Computed values

KAuSe2 (space group P4/mbm), electrons / r²SCAN + spin-orbit coupling (remark: The undoped crystal's own electrons and holes change the coefficient by 10 μV/K or more up to 10¹⁹ per cm³ at 900 K, and the second set's often at heavier doping and lower temperature too. Those values hang on the gap, and on giving electrons and holes the same relaxation time. r2SCAN usually makes a gap too narrow. HSE06 gives these bands a gap of 1.60 eV) / Seebeck coefficient at 900 K (doping 1e+18 per cm³): -472 μV/K / Seebeck coefficient at 900 K (doping 1e+19 per cm³): -577 μV/K / Seebeck coefficient at 900 K (doping 1e+20 per cm³): -390 μV/K / Seebeck coefficient at 900 K (doping 1e+21 per cm³): -194 μV/K
Li₃AlGeO₅ (space group Pna2₁) / r²SCAN (remark: signs depend on the cell's orientation) / electrons' part of the Pockels coefficient (r33): 0.36 pm/V / electrons' part of the Pockels coefficient (r42): -0.14 pm/V / electrons' part of the Pockels coefficient (r23): -0.15 pm/V / electrons' part of the Pockels coefficient (r51): 0.00 pm/V / electrons' part of the Pockels coefficient (r13): 0.00 pm/V
SrCa(CO₃)₂ (space group Pmc2₁) / r²SCAN / electronic permittivity: 2.69 / ionic permittivity: 5.23 / refractive index: 1.64 / birefringence: 0.135 / reflectance below the gap: 0.059 / electronic polarisability: 10.6 Å³ per formula unit
rhombohedral Bi, at a temperature of 300 K / r²SCAN+rVV10 / cubic forces at classical thermal displacements percent of harmonic: 23 / four phonon percent of heat carrying phonons scattering: 38 / tunnelling percent of conductivity: 1
Sr2ZnScO5 (space group Cmc21) / r²SCAN / rms displacement along one axis at 298 K (Sr): 0.082 Å / rms displacement along one axis at 298 K (Zn): 0.090 Å / rms displacement along one axis at 298 K (Sc): 0.079 Å / rms displacement along one axis at 298 K (O): 0.089 Å
AlCrRhO₆ (space group P4₂nm) / r²SCAN / mean phonon frequency: 427 cm-1 / Debye temperature of the mean phonon frequency: 819 K / widest phonon gap: 14 cm-1 / zero point energy: 79.4 meV/atom / isochoric specific heat at 298 K: 0.566 J/(g K)
HfFe₄Al₈ (space group I4/mmm) / r²SCAN / percent change of axes for 1 percent of volume (a): 0.34 / percent change of axes for 1 percent of volume (c): 0.32
TlErS₂ (space group R3̄m) / r²SCAN+rVV10 / mean on site force constant (Tl): 27 N/m / mean on site force constant (Er): 138 N/m / mean on site force constant (S): 96 N/m
Sr₂Zn₂O₂TeS (space group P3m1), CB electrons / r²SCAN + spin-orbit coupling (remark: The undoped crystal's own electrons and holes change the coefficient by 10 μV/K or more up to 10¹⁸ per cm³ at 900 K, and the second set's often at heavier doping and lower temperature too. Those values hang on the gap, and on giving electrons and holes the same relaxation time. r2SCAN usually makes a gap too narrow. HSE06 gives these bands a gap of 1.30 eV) / Seebeck coefficient at 600 K (doping 1e+18 per cm³): -446 μV/K / Seebeck coefficient at 600 K (doping 1e+19 per cm³): -254 μV/K / Seebeck coefficient at 600 K (doping 1e+20 per cm³): -94 μV/K
cubic double perovskite Sr₂MgTeO₆ (space group Fm3̄m), CB electrons / r²SCAN + spin-orbit coupling / highest power factor over relaxation time (300 K): 2.6 ×10¹⁰ W/(m K² s) / highest power factor over relaxation time (600 K): 7.1 ×10¹⁰ W/(m K² s) / highest power factor over relaxation time (900 K): 13 ×10¹⁰ W/(m K² s)
perovskite BaHfS₃ / r²SCAN / mean longitudinal polar phonon: 32 meV
Bi₂ZnO₄ (space group P4₂/mbc) / r²SCAN (remark: has imaginary modes; without LO-TO splitting) / highest zone-center phonon: 698 cm⁻¹
MgGa₂Se₂S₂ (space group R3̄m), at a temperature of 300 K / r²SCAN+rVV10 / lattice thermal conductivity within one 100 nm grain (a): 10 W/(m K) / lattice thermal conductivity within one 100 nm grain (b): 10 W/(m K) / lattice thermal conductivity within one 100 nm grain (c): 0.80 W/(m K)
Ca3In2As4 (space group Pnnm) / r²SCAN+rVV10 / mean on site force constant (Ca): 70 N/m / mean on site force constant (In): 120 N/m / mean on site force constant (As): 109 N/m
BaGa₂O₄ (space group Cmc2₁), at a temperature of 600 K / r²SCAN / median free path (heat carriers): 16 nm / median speed (heat carriers): 2.4 km/s / median lifetime (heat carriers): 6.0 ps
Cu₂HgSiTe₂S₂ (space group C2) / r²SCAN / isochoric specific heat at 298 K: 0.274 J/(g K)
BaYGaS₄ (space group P2₁/m), hole transport / HSE06 + spin-orbit coupling / Seebeck coefficient at 600 K (doping 1e+18 per cm³): 641 μV/K / Seebeck coefficient at 600 K (doping 1e+19 per cm³): 443 μV/K / Seebeck coefficient at 600 K (doping 1e+20 per cm³): 249 μV/K / Seebeck coefficient at 600 K (doping 1e+21 per cm³): 72 μV/K
NaEuAsS₄ (space group Ama2), at a temperature of 300 K / r²SCAN / median free path (heat carriers): 13 nm / median speed (heat carriers): 2.0 km/s / median lifetime (heat carriers): 6.6 ps
YGaTe₃ (space group Ama2) / r²SCAN + spin-orbit coupling (remark: The undoped crystal's own electrons and holes change the coefficient by 10 μV/K or more up to 10¹⁸ per cm³ at 600 K and up to 10¹⁹ at 900 K, and the second set's often at heavier doping and lower temperature too. Those values hang on the gap, and on giving electrons and holes the same relaxation time. r2SCAN usually makes a gap too narrow. HSE06 gives these bands a gap of 0.84 eV) / undoped conductivity over relaxation time (300 K): 6.4e-05 ×10¹⁸ per Ω m s / undoped conductivity over relaxation time (600 K): 0.023 ×10¹⁸ per Ω m s / undoped conductivity over relaxation time (900 K): 0.21 ×10¹⁸ per Ω m s
Sr₂PtTiO₆ (space group P2₁/c), at a temperature of 300 K / r²SCAN / frequency below which heat is carried in 100 nm grains (50%): 86 cm-1 / frequency below which heat is carried in 100 nm grains (90%): 281 cm-1
Hf₂Ni₂GaSb (space group I4̄2d) / r²SCAN + spin-orbit coupling (remark: The undoped crystal's own electrons and holes change the coefficient by 10 μV/K or more up to 10¹⁹ per cm³ at 600 K and up to 10²⁰ at 900 K, and the second set's often at heavier doping and lower temperature too. Those values, of which some even have their sign reversed, hang on the gap, and on giving electrons and holes the same relaxation time. HSE06 gives these bands a gap of 0.50 eV) / undoped Seebeck coefficient (a, 300 K): -317 μV/K / undoped Seebeck coefficient (a, 600 K): -158 μV/K / undoped Seebeck coefficient (a, 900 K): -141 μV/K / undoped Seebeck coefficient (c, 300 K): -10 μV/K / undoped Seebeck coefficient (c, 600 K): -126 μV/K / undoped Seebeck coefficient (c, 900 K): -142 μV/K
KAg₂AsO₄ (space group I4̄2m) / r²SCAN (remark: has imaginary modes) / most imaginary phonon frequency: -42 cm-1 / highest phonon frequency: 811 cm-1 / highest longitudinal phonon frequency at gamma: 811 cm-1
Sm₃Au₃Bi₄ (space group I4̄3d), at a temperature of 300 K / r²SCAN+rVV10 / frequency below which heat is carried (50%): 24 cm-1 / frequency below which heat is carried (90%): 58 cm-1
K₂NiP₂ (space group Cmcm) / r²SCAN / volume: 24 Å³ per atom; vs measured: volume 24.76 Å³/atom (diffraction)
Mg₃IrO₆ (space group R3̄) / r²SCAN (remark: without LO-TO splitting) / highest zone-center phonon: 781 cm⁻¹
Tm₂Ru₂O₇ (space group Fd3̄m) / r²SCAN / mean phonon frequency: 353 cm-1 / Debye temperature of the mean phonon frequency: 677 K / widest phonon gap: 22 cm-1 / zero point energy: 65.6 meV/atom / isochoric specific heat at 298 K: 0.323 J/(g K)
Nb₃Ga₂ (space group P4/mbm) / r²SCAN / highest phonon energy: 39 meV
Nd₃Ga (space group Pm3̄m) / r²SCAN / highest phonon energy: 19 meV
Ba₂Bi₂O₂S₃ (space group C2/m) / r²SCAN + spin-orbit coupling / undoped Seebeck coefficient (900 K): -25 μV/K
CuInTeS (space group Cc) / r²SCAN+rVV10 and r²SCAN / elastic constant (C11): 98.8 GPa / elastic constant (C12): 35.6 GPa / elastic constant (C13): 54.2 GPa / elastic constant (C22): 98.5 GPa / elastic constant (C23): 53.8 GPa / elastic constant (C33): 82.8 GPa
Ba₂FeAs₂O₆ (space group C2/m) / r²SCAN+U / mean phonon frequency (Ba): 101 cm-1 / mean phonon frequency (Fe): 187 cm-1 / mean phonon frequency (As): 247 cm-1 / mean phonon frequency (O): 368 cm-1
Sc₃IrC₄ (space group Immm) / r²SCAN / states at Fermi level with spin-orbit coupling: 0.29 per eV per atom / cohesive energy with spin-orbit coupling: 6.73 eV/atom